Computed values

DFT (r2SCAN) run on GdTaB4 (space group No. 191) finished: average volume per atom = 10.5 Å3/atom
DFT (r2SCAN) run on BaSrZnWO6 (space group I-4) finished: average volume per atom = 13.0 Å3/atom
DFT (r2SCAN) run on Pd5ZnP (space group P4/mmm) finished: average volume per atom = 14.7 Å3/atom
DFT (r2SCAN) run on ZnIn4P4S (space group No. 160) finished: average volume per atom = 24.7 Å3/atom
DFT (r2SCAN) run on cesium perrhenate (CsReO4) (space group No. 88) finished: average volume per atom = 21.4 Å3/atom
DFT (r2SCAN) run on HfZr2C (space group No. 166) finished: average volume per atom = 18.6 Å3/atom
DFT (r2SCAN) run on Tb2Rh3Sn5 (space group No. 36) finished: average volume per atom = 21.0 Å3/atom
hybrid DFT (HSE06) run on Li3TmS3 (space group R-3) finished: average volume per atom = 18.7 Å3/atom
DFT (r2SCAN) run on BiAlTeO6 (space group No. 163) finished: average volume per atom = 12.4 Å3/atom
DFT (r2SCAN) run on Fe5Co24 (space group I-43m) finished: average volume per atom = 11.0 Å3/atom
r²SCAN+rVV10 run on BiScTe2 (space group No. 166) finished: average volume per atom = 32.8 Å3/atom
r²SCAN+U run on TlFeMo2O8 (space group No. 62) finished: average volume per atom = 15.8 Å3/atom
HSE06+D3 run on LuBiTe3 (space group No. 160) finished: average volume per atom = 31.4 Å3/atom
r²SCAN+rVV10 run on Rb2NiP2 (space group No. 63) finished: average volume per atom = 26.2 Å3/atom
DFT (r2SCAN) run on MgPdF6 (space group Fm-3m) finished: average volume per atom = 14.6 Å3/atom; vs observed: MgPdF6 (R-3): volume = 12.06 Å³/atom (diffraction)
DFT (r2SCAN) run on Mg2ZnN2 (space group I4/mmm) finished: average volume per atom = 15.9 Å3/atom
hybrid DFT (HSE06) run on Sr6La2Al5Ta3O24 (space group No. 166) finished: average volume per atom = 11.5 Å3/atom
DFT (r2SCAN) run on In2Ga4O9 (space group C2/m) finished: average volume per atom = 11.7 Å3/atom
DFT (r2SCAN) run on Zr2SeS2 (space group No. 12) finished: average volume per atom = 21.5 Å3/atom
hybrid DFT (HSE06) run on perovskite NdRhO3 (space group Pnma) finished: average volume per atom = 12.0 Å3/atom; vs observed: volume = 12.01 Å³/atom (294 K, diffraction)
DFT (r2SCAN) run on LaIrGeO (space group No. 129) finished: average volume per atom = 18.5 Å3/atom
DFT (r2SCAN) run on Hf3Sn (space group No. 194) finished: average volume per atom = 21.4 Å3/atom
r²SCAN+rVV10 run on AgPt2Se3 (space group No. 164) finished: average volume per atom = 20.3 Å3/atom
r²SCAN+U run on FeGeSbO6 (space group No. 102) finished: average volume per atom = 10.5 Å3/atom
DFT (r2SCAN) run on MnFe7 (space group No. 47) finished: average volume per atom = 12.1 Å3/atom
DFT (r2SCAN) run on Ho4BS3 (space group No. 65) finished: average volume per atom = 20.4 Å3/atom
r²SCAN+rVV10 run on rock-salt ScS (space group Fm-3m) finished: average volume per atom = 17.5 Å3/atom; vs observed: volume = 17.23 Å³/atom (diffraction)
HSE06+D3 run on PbCuAsO4 (space group P-1) finished: average volume per atom = 14.8 Å3/atom
hybrid DFT (HSE06) run on SrCuScS3 (space group No. 63) finished: average volume per atom = 20.1 Å3/atom
DFT (r2SCAN) run on V2ZnC (space group No. 194) finished: average volume per atom = 11.8 Å3/atom
r²SCAN+rVV10 run on Rb2Sb3Te6 (space group C2/m) finished: average volume per atom = 38.5 Å3/atom
DFT (r2SCAN) run on Ni7Cu2 (space group No. 162) finished: average volume per atom = 10.7 Å3/atom